Simulation summary

Q: What does MS2 give for Ge₂O₈SiSn in P-1 (+1% (001) biaxial strain, out-of-plane dimension fixed)?
A: The calculated smallest direct gap is 1.991 eV.

Task: estimate the PBE result for TiCu in P-6m2.
Answer: elastic constant C44 36.39 GPa

Q: What does PBE give for CsNbO₆W in Imma?
A: The hole mass (harmonic mean over directions) is 1.634 m_e.

Task: estimate the PET-OMAD-S (machine-learned potential) result for CdHgSe₂ in P3m1 (+2.4% uniaxial strain parallel to [1-100]) (remark: without LO-TO splitting).
Answer: highest zone-center phonon 179 cm-1

Task: estimate the PBEsol result for HfSi₈Ti₃ in C222 (+2% isotropic strain within the (001) plane).
Answer: volume 14.8 Å³/atom

Q: What does LAK give for CuCd in Pm-3m (+0.5% biaxial strain in the (001) plane)?
A: The volume is 17.2 Å³/atom.

Task: estimate the PBE result for titanium orthosilicate in C2.
Answer: volume 18.9 Å³/atom

Q: What does HSE06 give for Al₂AsIn₂Sb₃ in Pmm2 (-0.8% isotropic strain within the (100) plane)?
A: The calculated band gap is 1.08 eV.

Task: estimate the PET-MAD-S 1.6 (machine-learned potential) result for GeSn in Imm2.
Answer: volume 29.1 Å³/atom

Experimentally, Cd4SiS6 (Cc) has a volume of 22.78 Å³/atom (diffraction).
Task: estimate the AM05 result for Cd4SiS6 in Cc.
Answer: volume 23.0 Å³/atom

Task: estimate the PBEsol result for a 2D sheet of germanium monoselenide.
Answer: calculated band gap 1.10 eV

As measured, unstrained SnSe (Pnma) has a shear modulus of 9.7 GPa (ultrasonic pulse echo) and a Young's modulus of 26.4 GPa (ultrasonic pulse echo). As measured, unstrained SnSe (α, Pnma) has a Poisson's ratio of 0.22.
Q: What does PBEsol give for SnSe in Fm-3m (on the lattice of GeSe)?
A: The shear modulus (Hill average) is 40.19 GPa, the Young's modulus (Hill average) is 108.7 GPa, the elastic constant C11 is 311.3 GPa, the elastic constant C12 is 28.62 GPa, the elastic constant C44 is 10.91 GPa and the Poisson's ratio (Hill average) is 0.352.

Task: estimate the PBE result for CrMoN₂ in P4/mmm (remark: doubtful).
Answer: lowest optical phonon at the zone centre (negative if imaginary) -210.9 cm⁻¹

Q: What does LDA give for As₅In₆Sb in P3m1?
A: The formation energy is -0.18 eV/atom.

Q: What does optB88-vdW give for N₃TiZr₂ in P-3m1?
A: The density of states within about 0.2 eV of the Fermi level is 0.361 states/eV per atom.

Q: What does SCAN give for BeTe in Fm-3m?
A: The volume is 19.0 Å³/atom.